{"compound": "rhombohedral V₂CSi", "space_group": "No. 166", "system": "+2.25% (0001) biaxial strain", "method": "rSCAN", "calculated band gap [eV]": 0.00}
{"compound": "trigonal InGaAlN₃", "space_group": "No. 156", "system": "at 6 GPa", "method": "DFT (PBEsol)", "calculated band gap [eV]": 0.86}
{"compound": "monoclinic TaW₂Mo", "space_group": "No. 12", "system": "C2/m-ordered, unlike-pair fraction 44%", "method": "r2SCAN meta-GGA", "density of states within about 0.4 eV of the Fermi level [states/eV per atom]": 0.411}
{"compound": "TlCu7O4", "space_group": "C2/m", "method": "HSE06 hybrid DFT", "calculated band gap [eV]": 1.58}
{"compound": "tetragonal Hf₂VRh", "space_group": "No. 123", "method": "DFT (PBEsol)", "density [g/cm³]": 12.61, "mean distance to the nearest neighbour [Å]": 2.793, "lattice constant a [Å]": 3.205, "lattice constant c [Å]": 6.548, "mean distance from the Rh site to its 8 nearest neighbours [Å]": 2.791}
{"compound": "rhombohedral Tl₃AsO₃", "space_group": "No. 160", "method": "rSCAN", "formation energy [eV/atom]": -0.96}
{"compound": "RbAlH4", "space_group": "I-4m2", "method": "PET-OMAD-S (machine-learned potential)", "formation energy [eV/atom]": -0.15}
{"compound": "V3Sb2", "space_group": "R-3m", "method": "r2SCAN+rVV10", "formation energy [eV/atom]": -0.21}
{"compound": "monoclinic GeBi₂S₂Te₂", "space_group": "No. 8", "system": "at 4 GPa", "method": "HSE06 hybrid DFT", "calculated smallest direct gap [eV]": 0.469}
{"compound": "orthorhombic CuGaS₂", "space_group": "No. 38", "method": "r2SCAN meta-GGA", "density [g/cm³]": 4.369, "mean distance to the nearest neighbour [Å]": 2.269, "lattice constant a [Å]": 7.522, "lattice constant b [Å]": 7.517, "lattice constant c [Å]": 10.62, "measured": "CuGaS2 (chalcopyrite, I-42d): density 4.35 g/cm³"}
{"compound": "hexagonal ThCu₂H₂", "space_group": "No. 191", "method": "r2SCAN+rVV10", "volume [Å³/atom]": 12.1}
{"compound": "rhombohedral HfGeO₄", "space_group": "No. 166", "method": "WC", "hole mass (harmonic mean over directions) [m_e]": 0.963}
{"compound": "orthorhombic Cd₃SeTe₂", "space_group": "No. 44", "method": "DFT (PBEsol)", "hole mass (harmonic mean over directions) [m_e]": 0.131}
{"compound": "rhombohedral HgAgBr₂", "space_group": "No. 160", "method": "DFT (PBEsol)", "volume [Å³/atom]": 32.8}
{"compound": "trigonal CoAgAl", "space_group": "No. 156", "method": "r2SCAN meta-GGA", "density of states within about 0.2 eV of the Fermi level [states/eV per atom]": 0.331, "mean Fermi velocity [10⁵ m/s]": 5.902, "spin polarisation near the Fermi level [%]": 4.32, "largest spin moment on one atom [μB]": 1.554}
{"compound": "SnS", "system": "nanosheet, under an in-plane biaxial strain of +1.5%", "method": "DFT (PBEsol)", "hole mass (harmonic mean over directions) [m_e]": 0.180, "energy relative to the unstrained cell [meV/atom]": 2.530, "mean in-plane stress, positive in tension [N/m]": 0.777}
{"compound": "orthorhombic CsVMoO₆", "space_group": "No. 74", "method": "PBE+U", "calculated gap between filled and empty bands at the mesh's k-points, which can be wider than the band gap (0 if under 0.1 eV) [eV]": 1.64}
{"compound": "c-BN", "method": "GW (G₀W₀@PBE)", "calculated band gap [eV]": 6.06, "measured": "band gap 6.1 eV (cubic, single crystal, indirect, absorption onset, reflectance and transmittance)"}
{"compound": "tetragonal KCr₄F₁₃", "space_group": "No. 82", "method": "PBE+U", "volume [Å³/atom]": 12.1}
{"compound": "graphite (C)", "space_group": "No. 194", "system": "-0.8% (0001) biaxial strain", "method": "GFN1-xTB (tight binding)", "energy relative to the unstrained cell [meV/atom]": 5.260, "mean in-plane stress, positive in tension [GPa]": -12.54}
{"compound": "cubic perovskite CaZrO₃", "method": "DFT (PBEsol)", "calculated band gap [eV]": 3.24}
{"compound": "tetragonal Ca₂TiSnO₆", "space_group": "No. 123", "method": "DFT (PBE)", "formation energy [eV/atom]": -2.55}
{"compound": "rhombohedral Ge₂SeTe", "space_group": "No. 166", "method": "DFT (PBE)", "remark": "without LO-TO splitting", "highest zone-center phonon [cm-1]": 165}
{"compound": "AgAu4In", "space_group": "P-6m2", "method": "DFT (PBEsol)", "density of states within about 0.2 eV of the Fermi level [states/eV per atom]": 0.283}
{"compound": "D03 Cu₃Sn", "method": "DFT (PBEsol)", "formation energy [eV/atom]": 0.04, "measured": "Cu3Sn (ε): formation enthalpy -30 kJ/mol, or -0.0777 eV/atom"}
{"compound": "GeTiO4", "space_group": "Pmn21", "method": "GLLB-SC", "calculated smallest direct gap [eV]": 3.698}
{"compound": "tetragonal RuFe₂Pd", "space_group": "No. 123", "system": "at 4 GPa", "method": "DFT (PBEsol)", "remark": "doubtful", "density of states within about 0.4 eV of the Fermi level [states/eV per atom]": 1.245, "largest spin moment on one atom [μB]": 2.775}
{"compound": "zinc-blende SiGe", "method": "DFT-LDA", "shear modulus (Hill average) [GPa]": 57.57, "Young's modulus (Hill average) [GPa]": 140.7, "elastic constant C11 [GPa]": 141.3, "elastic constant C12 [GPa]": 55.81, "elastic constant C44 [GPa]": 70.29}
{"compound": "monoclinic Mo₃Mn₃IrPt", "space_group": "No. 6", "system": "+4.5% (001) biaxial strain", "method": "DFT-LDA", "lattice constant a [Å]": 5.576, "lattice constant b [Å]": 4.401, "lattice constant c [Å]": 5.282, "density [g/cm³]": 12.62, "mean distance to the nearest neighbour [Å]": 2.524, "shortest distance from Mo to its first shell of neighbours [Å]": 2.476}
{"compound": "orthorhombic InTaO₄", "space_group": "No. 65", "method": "MACE-MPA-0 (machine-learned potential)", "volume [Å³/atom]": 12.9, "measured": "InTaO4 (P2/c): volume 11.98 Å³/atom (diffraction)"}
{"compound": "alpha-quartz SiO₂", "method": "DFT (PBEsol)", "energy relative to the Pccn structure [meV/atom]": -9.23}
{"compound": "orthorhombic Sr₂Tl₂NP", "space_group": "No. 47", "system": "at 1 GPa", "method": "DFT (PBE)", "volume [Å³/atom]": 28.6}